Formula, Symmetry, Theory, Remark, Computed band gap Eg [eV], measured
monoclinic K2BaSrCl6, "P21/c, no. 14", r2SCAN+rVV10, -, 5.91, -
tetragonal Ag2AlGeS4, "I-4, no. 82", HSE06, -, 0.61, -
tetragonal Sr2Cu4Sn3Ge, "P-4m2, no. 115", r2SCAN, -, 0.00, -
tetragonal NaRu2P2, "I4/mmm, no. 139", r2SCAN, -, 0.00, -
tetragonal ScTi3Sb2, "I4mm, no. 107", r2SCAN, -, 0.00, -
BiInSe, Pnma, HSE06, -, 1.03, -
TlCm3O6, Cmc21, HSE06, -, 1.85, -
trigonal Zn2TeSe, "P3m1, no. 156", GW (G0W0 from r2SCAN), -, 1.85, "ZnSe0.5Te0.5 (alloy, F-43m): band gap 2.12 eV"
orthorhombic Nd2NCl2F, "Ibam, no. 72", HSE06, 4f levels left out, 3.65, -
rhombohedral Rb3Re2O8, "R-3m, no. 166", r2SCAN, -, 0.00, -
Ca2CoHfO6, P21/c, HSE06, -, 2.81, -
La2HfO5, Pnma, r2SCAN, -, 4.59, -
monoclinic Sr2MnO4, "P21/c, no. 14", HSE06, -, 2.46, -
tetragonal K5Cl4F, "I4/mmm, no. 139", HSE06, -, 6.31, -
orthorhombic rubidium tetrachloroferrate(III) (RbFeCl4), "Pnma, no. 62", HSE06, -, 3.69, -
tetragonal ZnAlSb2, "I-42d, no. 122", r2SCAN+rVV10, -, 0.00, -
orthorhombic Sr2LaTa3O11, "Immm, no. 71", HSE06, -, 4.58, -
triclinic CoRhF6, "P-1, no. 2", GW (G0W0 from HSE06), -, 1.58, -
Y2Ir3Ge, R-3m, r2SCAN, -, 0.00, -
RuSi4P4, P1, GW (G0W0 from r2SCAN), -, 1.96, "band gap 1.9 eV (powder, diffuse reflectance)"
KLiMnO2, C2/m, HSE06, -, 3.28, -
Mn2P3O10, P-1, r2SCAN+U, -, 1.30, -
tetragonal K2NaMnF6, "I4/mmm, no. 139", r2SCAN+U, -, 1.67, -
monoclinic CoRhSe4, "P21/c, no. 14", r2SCAN, -, 0.00, -